Computed values

In the lab, SeBr (Aea2) at ambient pressure shows a volume of 31.48 Å³/atom (diffraction). Calculations on selenium monobromide (space group Aea2) (at 6 GPa) with MACE-MPA-0+D3(BJ) (machine-learned potential) yield a mean atomic volume of 24.6 Å^3/atom. In experiments on unstrained CdF2 (Fm-3m), the smallest direct gap is 8.4 eV. With PBE+D3, we obtain for fluorite CdF2 (space group Fm-3m) (+0.8% biaxial strain in the (111) plane) a calculated smallest valence-to-conduction band gap at the same k-point of 3.407 eV. Calculations on SrCr2Co6P5 (space group Pmmn) with PBE yield an enthalpy of formation of -0.58 eV per atom. With PBEsol, we obtain for Sn3SiO8 (space group P2) an a-axis lattice constant of 4.586 Å, a unit-cell edge length b of 5.592 Å, a unit-cell parameter c of 5.065 Å, a mass per unit volume of 6.552 g/cm3, a mean distance to the closest neighbouring atom of 1.901 Å and an angle β between the conventional lattice vectors a and c of 91.87 °. Calculations on InNbO4 (space group P-4m2) with PBEsol yield a calculated smallest valence-to-conduction band gap at the same k-point of 2.333 eV. With PBEsol, we obtain for gamma-stannous fluoride (+1% biaxial strain in the (001) plane) a strain energy per atom of -0.034 meV per atom and a half-trace of the in-plane stress tensor (compression negative) of 0.402 GPa. With HSE06@PBE, we obtain for LaInSTe (space group R3m) a calculated smallest valence-to-conduction band gap at the same k-point of 2.127 eV. With PBEsol, we obtain for ordered ScGa0.5Al0.5O3 (space group R3) (at 10 GPa) a mean atomic volume of 9.7 Å^3/atom. Calculations on PbSnPF (space group Amm2) (at 2 GPa) with PBEsol yield an average DOS within approximately ±0.2 eV of the Fermi level of 0.257 states/eV per atom and a ⟨vF⟩ of 5.700 10⁵ m/s. With LDA, we obtain for VSSe (space group P-6m2) (-2% biaxial strain in the (0001) plane) an average DOS within approximately ±0.2 eV of the Fermi level of 0.953 states/eV per atom, a near-EF spin polarization of -5.30 % and a maximum local spin moment of 0.271 Bohr magnetons. With PBE, we obtain for Ce3HfO8 (space group P4/mmm) (at 3 GPa) a (V − V0)/V0 of -1.507 %. Calculations on NiCu (space group P-6m2) with EAM (force field) yield an energy difference ΔE with respect to the P4/mmm phase of 4.16 meV per atom. With HSE06@PBE, we obtain for zinc-blende germanium carbide (space group F-43m) a calculated smallest valence-to-conduction band gap at the same k-point of 4.571 eV. Calculations on KYSn2O6 (space group P4/mmm) with PBEsol yield a polycrystalline shear modulus in the Voigt-Reuss-Hill approximation of 88.88 GPa, a Young's modulus E in the Hill approximation of 224.8 GPa, a C11 of 301.6 GPa, a C12 of 79.62 GPa and a C13 of 87.70 GPa. Calculations on MgFeV2O6 (space group P1) with PBE+U yield a magnetization M of 0.20 μB per atom. With r2SCAN+rVV10, we obtain for TiPdSi4 (space group F222) (at 20 GPa) an average DOS within approximately ±0.2 eV of the Fermi level of 0.491 states/eV per atom. Calculations on a sheet of Sb2SeTe2 with HSE06 (remark: doubtful) yield a VBM depth below vacuum of 5.08 eV. When unstrained AlAs (zincblende, F-43m) is measured, the smallest direct gap is 3.14 eV (300 K, transmission). Calculations on B3 aluminum arsenide (+2.25% biaxial strain in the (001) plane) with GW (G0W0 from PBE) yield a calculated smallest valence-to-conduction band gap at the same k-point of 2.369 eV. With LDA (VWN), we obtain for Ba2ZrPbO6 (space group I4/m) (remark: doubtful) a directional harmonic mean hole mass ⟨1/mh*⟩⁻¹ of 2.681 m₀. With r2SCAN, we obtain for Ta3Mo5 (space group Pmmm) (+1.5% biaxial strain in the (010) plane) an a-axis lattice constant of 3.256 Å, a unit-cell edge length b of 4.433 Å, a unit-cell parameter c of 9.267 Å, a mass per unit volume of 12.69 g/cm3, a mean distance to the closest neighbouring atom of 2.751 Å and a minimum first-shell coordination distance d_min of Ta of 2.750 Å. With HSE06, we obtain for ordered Ba0.5Sr0.5RuO3 (space group Amm2) (remark: doubtful) a maximum local spin moment of 1.172 Bohr magnetons. Calculations on InGa2BN4 (space group P3m1) with B3LYP yield a calculated smallest valence-to-conduction band gap at the same k-point of 2.484 eV. Calculations on AuCuSb (space group Pmm2) (-1.5% biaxial strain in the (001) plane, other dimensions held) with r2SCAN yield an average DOS within approximately ±0.2 eV of the Fermi level of 0.333 states/eV per atom. Calculations on InGaAsBi (space group Pmm2) (-1.2% biaxial strain in the (100) plane) with LDA (remark: doubtful) yield an average DOS within approximately ±0.2 eV of the Fermi level of 0.090 states/eV per atom. With LDA, we obtain for an ultrathin sheet of SbNbTe4 (+3% uniaxial strain in its plane, at right angles to a shortest lattice vector) a work function φ of 4.72 eV. Calculations on PbGeCO6 (space group P2) with HSE06 yield a calculated smallest valence-to-conduction band gap at the same k-point of 2.510 eV. As measured, TiZn3 (Pm-3m) has a volume of 15.20 Å³/atom (diffraction). Calculations on L12 TiZn3 with SevenNet-0 (machine-learned potential) yield a mean atomic volume of 15.1 Å^3/atom. With PBE, we obtain for zinc-blende ZnO (+0.8% uniaxial strain along [111]) a strain energy per atom of 0.289 meV per atom and a uniaxial stress (tension positive) of 1.369 GPa. As measured, Si (Fd-3m) at ambient pressure has a volume of 20.02 Å³/atom (300 K, diffraction). Calculations on diamond-cubic Si (space group Fd-3m) (at 8 GPa) with PBEsol yield a mean atomic volume of 18.7 Å^3/atom. Calculations on WTeMoO9 (space group P2/m) with PBEsol (remark: doubtful: the gap is so narrow that the bands may be inverted) yield a conduction-band effective mass of 0.22 m₀. Calculations on Cu2InGaSe4 (space group I-4) (+4.5% uniaxial strain along [001]) with PET-OMat-S (machine-learned potential) yield a strain energy per atom of 6.216 meV per atom and a uniaxial stress (tension positive) of 1.942 GPa. With LDA, we obtain for SrFe2ZrO6 (space group P4/mmm) (at 3 GPa) a magnetization M of 0.31 μB per atom.